Calculated properties

When CdSe (P4₂/mnm) (biaxially strained by +4.5% in the (100) plane, cell otherwise fixed) is calculated with DFT-r2SCAN, the direction-averaged in-plane stress σip (positive for tension) is 4.124 GPa. When Br (Cmce) (at 4 GPa) is calculated with rVV10, the volume is 26.5 Å^3/atom. Measurements on Br (Cmce) at ambient pressure find a volume of 32.57 Å³/atom (123 K, diffraction).